DFT results

We ran optB86b-vdW on InGa₂Al₃As₆ in P3m1 (under uniaxial strain of +0.8% in the [112̄0] direction) and found that its calculated E_gap is 0.51 eV.
When CaPtGa₆ in P4/mmm is calculated with r²SCAN+rVV10, the density of states N(E) averaged over approximately E_F ± 0.2 eV is 0.285 states/eV per atom.
We ran PET-OMat-S (machine-learned potential) on RuCu₃Co₅ in I4̄m2 and found that its formation enthalpy is 0.69 eV/atom.
When NaLiCuF₆ in P312 is calculated with hybrid DFT (HSE06), the maximum atom-resolved spin moment is 0.675 μB.
We ran DFT-LDA on CBrN in Imm2 and found that its electron effective mass m* is 0.77 m0.
We ran DFT (PBEsol) on Cr₃Hf₂Ta₃C₈ in P2/m and found that its bulk modulus K is 282 GPa.
We ran optB88-vdW on As₂Se₅ (arsenic pentaselenide) in C2/m and found that its density of states N(E) averaged over approximately E_F ± 0.2 eV is 0.061 states/eV per atom.
When Ta4Fe2NiPdSn4 in I-4 is calculated with r²SCAN+rVV10, the formation enthalpy is -0.17 eV/atom.
When A-type Y2O3 in P-3m1 is calculated with PET-OMat-S (machine-learned potential), the volume per atom is 13.7 A^3/atom. Experimentally, Y2O3 (Ia-3) has a volume of 15.07 Å³/atom (298 K, diffraction).
When ZrTiSSe₃ in Pm is calculated with OFR2, the density of states N(E) averaged over approximately E_F ± 0.2 eV is 0.077 states/eV per atom.
We ran HSE06+D3 on CIF3 in Cmc21 (+0.75% biaxial strain in the (010) plane) and found that its longest C–X distance (X = first-shell neighbor) is 1.335 Å and its ε_⊥ (normal to the (010) plane) is -0.409 %.
We ran HSE12s on Hf₂Mn in C2/m (keeping the Hf₂Mo lattice) and found that its density of states N(E) averaged over approximately E_F ± 0.2 eV is 0.727 states/eV per atom, its spin polarisation of the electronic states near the Fermi level is -0.95 % and its maximum atom-resolved spin moment is 4.069 μB.
We ran EAM (force field) on TiFe₅Co₃ in Imm2 (remark: without LO-TO splitting) and found that its highest optical phonon frequency at Γ is 322 cm-1.
We ran DFT (PBEsol) on MnGa₂Al₆ in P6̄2m and found that its polycrystalline shear modulus in the Voigt-Reuss-Hill approximation is 45.38 GPa, its Young's modulus (Voigt–Reuss–Hill average) is 116.9 GPa, its C11 is 182.8 GPa, its C12 is 67.02 GPa, its C13 is 51.26 GPa and its C33 is 135.3 GPa.
We ran LAK on K₂CP₂ in C2/m (remark: doubtful) and found that its directionally averaged hole effective mass (harmonic mean) is 1.493 m0.
When SbAs₃Se₆ in P2₁/m (under uniaxial strain of -0.8% in the [100] direction) is calculated with HSE06+D3, the calculated E_g (direct) is 1.127 eV, the energy difference ΔE with respect to the unstrained lattice is 0.126 meV/atom and the uniaxial normal stress (compression negative) is -0.178 GPa.
We ran DFT (r2SCAN) on Sr₄AsBr₅ in C2/m and found that its bulk modulus K is 18 GPa.
We ran r²SCAN+rVV10 on LaScPtPdZn4 in Amm2 and found that its density of states N(E) averaged over approximately E_F ± 0.2 eV is 0.553 states/eV per atom.
We ran DFT (PBEsol) on Pt₅GeP in P4/mmm and found that its calculated E_gap is 0.00 eV.
When BaSrCa2Bi2O in I4mm is calculated with DFT (r2SCAN), the polycrystalline shear modulus in the Voigt-Reuss-Hill approximation is 27.81 GPa, the Young's modulus (Voigt–Reuss–Hill average) is 67.91 GPa, the C11 is 83.51 GPa, the C12 is 30.81 GPa and the C13 is 21.16 GPa.
We ran DFT (r2SCAN) on ZrPt6Ag in P4/mmm (+1.2% biaxial strain in the (001) plane) and found that its calculated E_gap is 0.00 eV.
We ran RPA@r²SCAN on Nb₂Ga in I4/mmm and found that its formation enthalpy is -0.25 eV/atom.
We ran hybrid DFT (HSE06) on Na₂CdGeSe₃Te in Cm and found that its calculated E_gap is 1.48 eV.
We ran mBJ on NaSrGeNbO₆ in F4̄3m (keeping the NaSrSnNbO₆ lattice) and found that its calculated E_gap is 3.33 eV.
We ran hybrid DFT (HSE06) on RbCuF₆ in R3̄ (keeping the CsCuF₆ lattice) (remark: doubtful: two programs disagree under PBEsol) and found that its calculated E_gap is 2.82 eV.
We ran DFT (PBEsol) on In5GaTe8 in I-4 (+3% uniaxial strain along [001]) and found that its density of states N(E) averaged over approximately E_F ± 0.4 eV is 0.294 states/eV per atom, its energy difference ΔE with respect to the unstrained lattice is 2.292 meV/atom and its uniaxial normal stress (compression negative) is 0.758 GPa.
When Mn₄Fe₄Ni in I4/mmm is calculated with MACE-MPA-0 (machine-learned potential) (remark: without LO-TO splitting), the highest optical phonon frequency at Γ is 235 cm-1.
When Mg₃PdGa₃Sn₂ in P6̄2m is calculated with DFT (r2SCAN), the density of states N(E) averaged over approximately E_F ± 0.2 eV is 0.267 states/eV per atom.
We ran r²SCAN+D3(BJ) on C₃₄H₂₈N₄ in C2/m (P = 6 GPa) and found that its longest N–X distance (X = first-shell neighbor) is 1.152 Å and its change in cell volume is -20.91 %.
When Ga₃AlPAs₃ in Pmm2 (under uniaxial strain of +1.5% in the [100] direction) is calculated with MGGAC, the calculated E_gap is 2.07 eV.
We ran DFT (PBEsol) on Fe₆NO in R3̄ and found that its net magnetization is 1.45 Bohr magnetons per atom.
When SrBi₂SnO₆ in R3 (biaxial ε_∥ = -0.8%, (101̄0) plane) is calculated with DFT (r2SCAN) (remark: doubtful), the directionally averaged hole effective mass (harmonic mean) is 4.328 m0.